Compound, Symmetry, System, Theory, Theoretical band gap [eV], measured
high-temperature BaGeO₃, -, "(100) surface, 6.8 Å thick layer", HSE06, 5.15, -
AgRb₂PS₄, "P1̄, triclinic", -, HSE06, 3.42, "band gap = 2.6 eV (298 K, diffuse reflectance)"
Zn₂AgAu₂Sr, "P3̄m1, trigonal", "(112̄0) surface, 4.5 Å thick layer", HSE06, 0.00, -
Fe9Se2S6, I4/mmm, -, PBEsol+DMFT, 0.00, -
Sn₃GaPt₂Ca₂, "Cm, monoclinic", "(010) surface, 6.6 Å thick layer", HSE06, 0.00, -
ZnNiCoZr, "F4̄3m, cubic", -, PBEsol, 0.00, -
ordered Rb₀.₅Li₀.₅Br, "Immm, orthorhombic", "(001) surface, 7.7 Å thick layer", PBEsol+D3(BJ), 3.84, -
Pb₇SnCu₄, "P4̄3m, cubic", -, r2SCAN, 0.00, -
Al₃Rh, "P6₃/mmc, hexagonal", "(112̄0) surface, 10.6 Å thick layer", HISS, 0.00, -
CoRu₇, "P6̄m2, hexagonal", -, HSE06, 0.00, -
AgPdMgSr, "R3m, rhombohedral", "(112̄0) surface, 11.5 Å thick layer", HISS+SOC, 0.00, -
Zn₂CuRh₃, "Cmmm, orthorhombic", -, HISS, 0.00, -
InMgCsAs₂, "C2/m, monoclinic", "(010) surface, 4.4 Å thick layer", N12-SX, 1.93, -
Rh₂RuZr₃, "P3̄m1, trigonal", "(101̄0) surface, 8.0 Å thick layer", HSE06, 0.00, -
YRh2Zn4, P42/mnm, "(100) surface, 11.0 Å film", HSE06, 0.00, -
ordered Hg₀.₅Zn₀.₅Te, "Pmn2₁, orthorhombic", "(100) surface, 8.9 Å thick layer", HISS+SOC, 1.94, -